monoclinic Na$_{2}$Zn$_{2}$S$_{3}$ (P2$_{1}$/c, monoclinic), (010) facet, t$_{film}$ = 3.5 Å by PBE -> electron affinity (EA) 2.16 eV
cubic BaPtP (P2$_{1}$3, cubic), neutral carbon interstitial defect, cell size N$_{atoms}$ = 24 by PBEsol -> near-Fermi-level density of states (DOS, window half-width ≈ 0.4 eV) 0.393 states/eV per atom
B2 FeRh (Pm-3m), (110) surface, 12.6 Å film by PBEsol (remark: doubtful) -> near-Fermi-level density of states (DOS, window half-width ≈ 0.2 eV) 0.862 states/eV per atom
monoclinic CSi$_{5}$ (C2/m, monoclinic) by GFN1-xTB (tight binding) -> volume 17.7 Å3/atom
monoclinic Ni$_{3}$Al$_{4}$ (C2/m, monoclinic), (001) facet, t$_{film}$ = 4.6 Å by AM05 -> WF 4.13 eV
Zr3TiSe8 (Pmm2), sheet, 2 layers by HSE03 (remark: doubtful) -> electron affinity (EA) 5.24 eV
SnBi, (001) film, about 10 Å thick, with Ga for the outermost Sn by PBEsol -> WF 4.22 eV
β-GaS (P6$_{3}$/mmc, hexagonal), freestanding sheet, 4 monolayers by PBE+D3(BJ) -> electron affinity (EA) 3.97 eV
orthorhombic Ni$_{2}$Pt$_{4}$Si$_{3}$ (Amm2, orthorhombic) by MACE-MPA-0 (machine-learned potential) -> formation enthalpy -0.57 eV atom⁻¹
monoclinic SnSSe (Cm, monoclinic), freestanding sheet, 1 ML by vdW-DF -> m$_{h}$* (harmonic average over directions) 0.446 m_e
body-centered cubic Nb by PBE -> volume 18.3 Å3/atom [experimental value: volume 17.98 Å³/atom (diffraction)]
tetragonal CaLaAlO$_{4}$ (I4mm, tetragonal) by PBEsol+D3(BJ) -> computed band gap E$_{g}$ 2.90 eV